First-principles data

GGA-PBEsol run on VSnSe4, atomically thin sheet, uniaxial strain ε_yy = +0.5%, y in-plane and ⊥ shortest lattice vector finished: work function = 5.43 eV
GGA-PBEsol run on tetragonal YAg2ScH8 in I-4, No. 82 finished: hole mass (harmonic mean over directions) = 0.358 m_e
HSE06@PBE run on trigonal MgCdZn2Te4 in P3m1, No. 156 finished: calculated band gap = 1.77 eV
GGA-PBEsol run on monoclinic YSc6N7 in C2/m, No. 12, biaxial ε_∥ = +1%, (010) plane finished: longest distance from Y to its first shell of neighbours = 2.350 Å, strain normal to the (010) plane = -0.461 %
PBE+D3(BJ) run on Al2NP in P-6m2 finished: lattice constant a = 3.659 Å, lattice constant c = 5.516 Å, density = 2.568 g/cm³, mean distance to the nearest neighbour = 2.113 Å, shortest distance from P to its first shell of neighbours = 2.113 Å, longest distance from P to its first shell of neighbours = 2.113 Å
r²SCAN run on monoclinic Hf2ZrGeO8 in P2, No. 3, fixed Hf2TiGeO8 cell finished: mean electron mass = 1.35 m_e
GGA-PBEsol run on trigonal Sc2InBN4 in P3m1, No. 156, at 8 GPa finished: volume = 12.1 Å³/atom
HSE06@PBE run on orthorhombic ZrSi2O6 in C222, No. 21, at 2 GPa finished: calculated smallest direct gap = 7.058 eV
MACE-MPA-0 (machine-learned potential) run on MnFe2Co in Pmmm, -0.75% uniaxial strain along [100] finished: energy relative to the unstrained cell = 0.227 meV/atom, uniaxial stress, positive in tension = -0.846 GPa
TPSS run on β-quartz SiO2, at 10 GPa finished: volume = 13.1 Å³/atom; vs measured: SiO2 (P6222) at ambient pressure: volume = 13.23 Å³/atom (diffraction)
PBE+D3(BJ) run on hexagonal AlBNP in P-6m2, No. 187, biaxial ε_∥ = -2.4%, (0001) plane finished: lattice constant a = 3.085 Å, lattice constant c = 6.511 Å, density = 2.561 g/cm³, mean distance to the nearest neighbour = 1.781 Å, shortest distance from P to its first shell of neighbours = 1.781 Å, longest distance from P to its first shell of neighbours = 1.781 Å
GGA-PBE run on rhombohedral SnSb7 in R3m, No. 160, ε = +1% along [11-20], all other strain components zero finished: mean distance to the nearest neighbour = 2.939 Å, shortest distance from Sb to its first shell of neighbours = 2.924 Å, longest distance from Sb to its first shell of neighbours = 3.476 Å
LDA run on monoclinic WMo3S6Se2 in Cm, No. 8, at 3 GPa (remark: doubtful) finished: mean electron mass = 0.47 m_e
rVV10 run on HfSnSe2Te2 in Pm, +2.4% biaxial strain in the (100) plane finished: density of states within about 0.2 eV of the Fermi level = 0.332 states/eV per atom
GGA-PBEsol run on LiBiO3 in P21/c, on the lattice of LiNbO3 finished: lowest optical phonon at the zone centre (negative if imaginary) = 52.68 cm⁻¹
revPBE run on orthorhombic AlBNSb in Pmm2, No. 25 finished: density of states within about 0.2 eV of the Fermi level = 0.262 states/eV per atom, mean Fermi velocity = 6.924 10⁵ m/s